DFT results

Within PBEsol, ordered Mg0.25Hg0.75O (P3m1) is found to have a V/N of 15.8 A^3/atom. TiW2ReS8 (Pmm2) was studied in GFN1-xTB (tight binding) (remark: doubtful: it relaxed to a cell whose proportions differ from the given one's by over 8%), where its V/N equals 16.8 A^3/atom. As measured, SiO2 (P41212) has a volume of 14.35 Å³/atom (diffraction). Within non-SCC DFTB (tight binding), low cristobalite (SiO2) is found to have a V/N of 13.5 A^3/atom. Experimentally, Al (Fm-3m) has a volume of 16.60 Å³/atom (diffraction). Al (Fm-3m) was studied in r2SCAN, where its V/N equals 15.9 A^3/atom. Bi3AlO6 (R3) was studied in PBEsol, where its V/N equals 14.0 A^3/atom. BGaAlSb3 (P3m1) was studied in PBEsol, where its V/N equals 25.2 A^3/atom. Within MACE-MPA-0 (machine-learned potential), PdAu (Pm-3m) is found to have a V/N of 16.9 A^3/atom. When PtS2 (P-3m1) is measured, the volume is 18.26 Å³/atom (diffraction). Within PBE+D3(BJ), PtS2 (P-3m1) is found to have a V/N of 17.2 A^3/atom. TiSnP2N6 (Imm2) was studied in r2SCAN, where its V/N equals 13.3 A^3/atom. TaWN2 (P-6) was studied in PBEsol, where its V/N equals 11.1 A^3/atom. Within SevenNet-0 (machine-learned potential), CdAl4 (R-3m) is found to have a V/N of 17.9 A^3/atom. Within PBE+D3, Li3Al2GaO6 (C2/m) is found to have a V/N of 8.0 A^3/atom. Ag4WO4 (I4/mmm) was studied in r2SCAN, where its V/N equals 14.2 A^3/atom. 1T-NbS2 (P-3m1) was studied in PBE+D3(BJ), where its V/N equals 18.3 A^3/atom. SiGe (P-6m2) was studied in GFN1-xTB (tight binding), where its V/N equals 23.2 A^3/atom. CdTl4As4Se (R3m) was studied in MACE-MPA-0+D3(BJ) (machine-learned potential), where its V/N equals 29.8 A^3/atom. CSi2 (P-3m1) was studied in non-SCC DFTB (tight binding) (remark: doubtful: it relaxed to a cell whose proportions differ from the given one's by over 8%), where its V/N equals 15.3 A^3/atom. MgCdHgTe3 (C222) was studied in r2SCAN, where its V/N equals 34.8 A^3/atom. Within MACE-MPA-0 (machine-learned potential), HfZrO4 (P21) is found to have a V/N of 11.5 A^3/atom. Within PBEsol, Cd3ZnTe3Se (Amm2) is found to have a V/N of 31.1 A^3/atom. Ag2InN2I (I-4m2) was studied in PBEsol, where its V/N equals 17.2 A^3/atom. Within MACE-MPA-0 (machine-learned potential), YMn6Sn2Si2Ge2 (P6/mmm) is found to have a V/N of 15.4 A^3/atom. Measurements on PtSb (P63/mmc) find a volume of 20.20 Å³/atom (diffraction). NiAs-type PtSb (P63/mmc) was studied in PET-OMAD-S (machine-learned potential), where its V/N equals 20.6 A^3/atom. CoNiGeSi (P21) was studied in PBE, where its V/N equals 12.1 A^3/atom. As measured, WN2 (R-3m) has a volume of 13.18 Å³/atom (diffraction). Within PET-OMat-S (machine-learned potential), WN2 (P63/mmc) is found to have a V/N of 9.7 A^3/atom. Within MACE-MPA-0 (machine-learned potential), SnGeSi (Imm2) is found to have a V/N of 25.6 A^3/atom. When LaGaO3 (R-3c) is measured, the volume is 11.91 Å³/atom (diffraction). rhombohedral LaGaO3 (R-3c) was studied in PBEsol, where its V/N equals 11.7 A^3/atom. In the lab, WS2 (R3m) shows a volume of 17.74 Å³/atom (diffraction). Within rev-vdW-DF2, 3R-WS2 is found to have a V/N of 18.1 A^3/atom. K4ZnPAs (R3m) was studied in MACE-MPA-0 (machine-learned potential), where its V/N equals 35.7 A^3/atom. Within SevenNet-l3i5 (machine-learned potential), GaAlAs2 (Pmn21) is found to have a V/N of 23.8 A^3/atom. Within PBEsol, ordered HgTe0.5S0.5 (P-4m2) is found to have a V/N of 29.9 A^3/atom. ordered Sn0.375Ge0.625 (R3) was studied in PBE, where its V/N equals 25.4 A^3/atom.